Calculated properties

Task: estimate the AM05 result for normal spinel zinc orthostannate.
Answer: V/N 11.6 A^3/atom

Q: What does TASK give for NaBa2TlI6 [R3]?
A: The calculated minimum direct energy gap is 5.613 eV.

Q: What does PET-MAD-S 1.6 (machine-learned potential) give for InAlSb2 [P3m1] (+4.5% biaxial strain in the (11-20) plane)?
A: The E(ε) − E(0) is 34.84 meV per atom and the average in-plane normal stress (+ tensile, − compressive) is 3.740 GPa.

Q: What does PBEsol+D3(BJ) give for SrLiO2 [P4/mmm]?
A: The electronic density of states near the Fermi level (within about 0.2 eV) is 0.846 states/eV per atom and the Fermi velocity averaged over the Fermi surface is 2.380 10⁵ m/s.

Task: estimate the DD-RSH-CAM result for BaSe [R3m] (on the lattice of BaTe).
Answer: calculated energy gap 3.43 eV
In the lab, unstrained BaSe (phase not stated) shows a band gap of 3.42 eV (2 K, indirect, X-Γ).

Q: What does DFT-r2SCAN give for Pd2AuSn2 [P3m1] (at 3 GPa)?
A: The lowest optical phonon frequency at Γ (imaginary shown as negative) is 51.59 cm^-1.

Task: estimate the DFT-PBEsol result for Ti2Au3Ag [P4mm].
Answer: crystal density 13.38 g/cm³, average nearest-neighbour interatomic distance 2.775 Å, cell length a 3.408 Å, length of lattice vector c 8.487 Å and average distance from the Ti site to its 10 nearest neighbors 2.799 Å

Q: What does DFT (LDA) give for Co2FeSi [Fm-3m] (+2.25% biaxial strain in the (001) plane) (remark: without LO-TO splitting)?
A: The maximum zone-center phonon frequency (no LO-TO splitting) is 336 cm^-1.

Task: estimate the DFT-HSE06 result for θ-MnN [I4/mmm] (+0.8% biaxial strain in the (001) plane).
Answer: V/N 9.5 A^3/atom

Task: estimate the DFT-PBEsol result for Cd2Zn2STe3 [Pmm2].
Answer: lowest optical phonon frequency at Γ (imaginary shown as negative) 34.77 cm^-1

Q: What does DFT-r2SCAN give for aluminium phosphide [P4_2/mnm] (-3% biaxial strain in the (100) plane)?
A: The lowest optical phonon frequency at Γ (imaginary shown as negative) is 59.98 cm^-1, the average electronic part of the relative permittivity is 7.241 and the n_∞ (orientational average) is 2.691.
When unstrained AlP (zinc-blende, F-43m) is measured, the electronic permittivity is 7.5. When unstrained AlP (zincblende, F-43m) is measured, the refractive index is 3 (300 K).

Task: estimate the rVV10 result for ZrVI6 [P-31m] (at 8 GPa) (remark: not the ground state).
Answer: magnetic moment 0.31 Bohr magnetons per atom

Q: What does PET-OMAD-S (machine-learned potential) give for wurtzite zinc(II) selenide [P6_3mc]?
A: The V/N is 22.4 A^3/atom.
Experimentally, ZnSe (P63mc) has a volume of 22.39 Å³/atom (diffraction).

Q: What does PET-OMAD-S (machine-learned potential) give for BaCaMg [P4/nmm]?
A: The VRH shear modulus G is 8.93 GPa, the VRH-averaged elastic modulus E is 22.22 GPa, the elastic stiffness coefficient c11 is 23.00 GPa, the elastic stiffness coefficient c12 is 9.57 GPa, the elastic stiffness coefficient c13 is 11.84 GPa and the elastic stiffness coefficient c33 is 18.11 GPa.

Task: estimate the r²SCAN+D3(BJ)-ATM result for TiGeO4 [I-4m2].
Answer: V/N 10.9 A^3/atom

Q: What does HISS give for Ca4SeSF4 [C2/m]?
A: The calculated minimum direct energy gap is 4.657 eV.

Task: estimate the mBJ result for Mg2HfTiO6 [R3].
Answer: calculated energy gap 4.89 eV

Task: estimate the M05-2X result for α-cadmium diphosphide.
Answer: calculated energy gap 3.99 eV
Experiment gives CdP2 (P43212) a band gap of 2.02 eV (single crystal, 293 K).

Task: estimate the DFT-r2SCAN result for InGaAlAs3 [Cm].
Answer: V/N 24.6 A^3/atom

Q: What does PET-OMat-S (machine-learned potential) give for RhAl3S6 [R-3] (+1.6% uniaxial strain along [0001])?
A: The E(ε) − E(0) is 1.553 meV per atom and the tension-positive uniaxial stress is 1.658 GPa.

Task: estimate the vdW-DF-cx result for Au2CdSnSe4 [I-42m].
Answer: V/N 28.0 A^3/atom

Q: What does DD-RSH-CAM give for MgZnTe2 [P-4m2]?
A: The calculated minimum direct energy gap is 2.999 eV.

Q: What does rVV10 give for hexagonal Sb2Te [P-3m1] (-1.6% uniaxial strain along [1-100])?
A: The lowest optical phonon frequency at Γ (imaginary shown as negative) is 25.25 cm^-1.

Q: What does HISS give for Ba4MgIn [P4/mmm]?
A: The lowest optical phonon frequency at Γ (imaginary shown as negative) is 25.36 cm^-1.

Q: What does DFT-HSE06 give for MgLaCu2 [Fm-3m] (+1.2% biaxial strain in the (111) plane)?
A: The calculated energy gap is 0.00 eV.

Task: estimate the DFT-PBEsol result for CsAgMgTe2 [I-4m2] (+3% uniaxial strain along [100]).
Answer: E(ε) − E(0) 3.933 meV per atom and tension-positive uniaxial stress 1.312 GPa

Q: What does TPSS give for CaPb2SnTe4 [P4/mmm] (-2.4% biaxial strain in the (001) plane)?
A: The V/N is 32.5 A^3/atom.

Task: estimate the DFT-HSE06 result for Ge2Si2C [R3m] (+1.2% biaxial strain in the (0001) plane).
Answer: electronic density of states near the Fermi level (within about 0.2 eV) 0.080 states/eV per atom, E(ε) − E(0) 3.117 meV per atom and average in-plane normal stress (+ tensile, − compressive) 2.345 GPa

Q: What does SCAN+rVV10 give for SrMgBeN2 [I4mm]?
A: The direction-averaged hole mass m_h (harmonic mean) is 0.712 m0.

Q: What does DFT-PBEsol give for MgWPt2 [P4/mmm]?
A: The resistivity ρ at 300 K is 13.3 μΩ·cm.

Q: What does WC give for ZrPtNiZn [I-4m2]?
A: The electronic density of states near the Fermi level (within about 0.2 eV) is 0.640 states/eV per atom and the Fermi velocity averaged over the Fermi surface is 4.530 10⁵ m/s.

Q: What does r²SCAN+D3(BJ)-ATM give for Cs2SeF2Cl4 [I4/mmm]?
A: The formation energy from the elements is -1.73 eV atom⁻¹.